Q: What does DFT (LDA) give for Ca1 Cd2 Mg2 O6 Zn1 (Cm) (remark: doubtful)?
A: The orientationally averaged effective hole mass (harmonic average) is 2.495 m_0.

Q: What does rVV10 give for a sheet of ordered InSe0.5S0.5 (P63mc) (2 layers)?
A: The orientationally averaged effective hole mass (harmonic average) is 2.322 m_0.

Q: What does r2SCAN+rVV10 give for As1 F1 Pt1 (P3m1)?
A: The orientationally averaged effective hole mass (harmonic average) is 0.402 m_0.

Task: estimate the rev-vdW-DF2 result for orthorhombic GeS (Pnma).
Answer: orientationally averaged effective hole mass (harmonic average) 0.444 m_0
In experiments on GeS (Pnma), the hole mass is 1.59 m_e (orthorhombic layered, along b, 77 K, ARPES).

Task: estimate the PBE+D3 result for ordered Mg0.6Zn0.4O (C2/m) (remark: doubtful).
Answer: orientationally averaged effective hole mass (harmonic average) 0.978 m_0

Q: What does DFT-PBEsol give for Al3 As2 P1 (I-4m2)?
A: The orientationally averaged effective hole mass (harmonic average) is 0.267 m_0, the polycrystalline shear modulus in the Voigt-Reuss-Hill approximation is 41.24 GPa, the E_VRH is 105.0 GPa, the C11 is 140.3 GPa and the C12 is 32.74 GPa.

Task: estimate the DFT-PBEsol result for ordered Sc0.6In0.4N (C2/m) (remark: doubtful).
Answer: orientationally averaged effective hole mass (harmonic average) 0.802 m_0

Q: What does DFT (LDA) give for a sheet of β-H2NiO2 (3 layers)?
A: The orientationally averaged effective hole mass (harmonic average) is 1.127 m_0 and the maximum atom-resolved spin moment is 1.578 μ_B.

Q: What does DFT (LDA) give for ordered BiOI0.75Br0.25 (Pm)?
A: The orientationally averaged effective hole mass (harmonic average) is 0.834 m_0.

Task: estimate the DFT-PBE result for a sheet of Hf1 S1 Se1 (P3m1) (5 layers).
Answer: orientationally averaged effective hole mass (harmonic average) 0.214 m_0

Task: estimate the DFT (LDA) result for r-BN (R3m).
Answer: orientationally averaged effective hole mass (harmonic average) 0.883 m_0

Task: estimate the DFT (LDA) result for a sheet of In1 S1 (C2/m) (1 layer).
Answer: orientationally averaged effective hole mass (harmonic average) 0.545 m_0

Task: estimate the TPSS result for Br1 Cl1 H4 Mn1 O2 (Cm) (remark: doubtful).
Answer: orientationally averaged effective hole mass (harmonic average) 1.931 m_0

Q: What does DFT-PBE give for HfZrSiN4 (I212121)?
A: The orientationally averaged effective hole mass (harmonic average) is 1.034 m_0.

Task: estimate the DFT-PBEsol result for Ge1 Lu2 O7 Si1 (Cm) (remark: doubtful).
Answer: orientationally averaged effective hole mass (harmonic average) 3.058 m_0

Q: What does DFT-PBE give for alpha-CsPbI3 (Pm-3m)?
A: The orientationally averaged effective hole mass (harmonic average) is 0.154 m_0.

Q: What does DFT-PBE give for Bi1 Li9 Sb2 (Immm)?
A: The orientationally averaged effective hole mass (harmonic average) is 0.241 m_0 and the ΔH_mix relative to Li3Sb (Fm-3m) and Li3Bi (Fm-3m) is 1.112 meV per atom.

Task: estimate the vdW-DF-C09 result for MoO3-II (P21/m).
Answer: orientationally averaged effective hole mass (harmonic average) 1.691 m_0

Q: What does PBE+D3(BJ) give for ordered In0.5Ga0.5Se (P63mc)?
A: The orientationally averaged effective hole mass (harmonic average) is 0.136 m_0, the polycrystalline shear modulus in the Voigt-Reuss-Hill approximation is 16.27 GPa, the E_VRH is 41.06 GPa, the C11 is 74.45 GPa and the C12 is 22.09 GPa.

Q: What does WC give for ordered Cd0.25Mg0.25Zn0.5Se (P-42m)?
A: The orientationally averaged effective hole mass (harmonic average) is 0.278 m_0, the polycrystalline shear modulus in the Voigt-Reuss-Hill approximation is 19.69 GPa, the E_VRH is 52.77 GPa, the Γ-point frequency of the computational cell's topmost phonon branch is 312.6 1/cm, the Poisson's ratio (Voigt–Reuss–Hill average) is 0.340 and the aggregate compressional wave velocity V_P is 4.121 km/s.

Task: estimate the DFT-PBE result for Br1 Cs3 I2 (Cmmm).
Answer: orientationally averaged effective hole mass (harmonic average) 0.901 m_0

Task: estimate the DFT (r2SCAN) result for B2 K3 Nb2 O12 Ta1 (Amm2) (remark: doubtful).
Answer: orientationally averaged effective hole mass (harmonic average) 3.056 m_0

Q: What does rev-vdW-DF2 give for Bi1 Ge1 Sb1 Te4 (P2/m)?
A: The orientationally averaged effective hole mass (harmonic average) is 0.068 m_0.

Q: What does WC give for Al1 B3 Ga2 N6 (Cm)?
A: The orientationally averaged effective hole mass (harmonic average) is 0.625 m_0.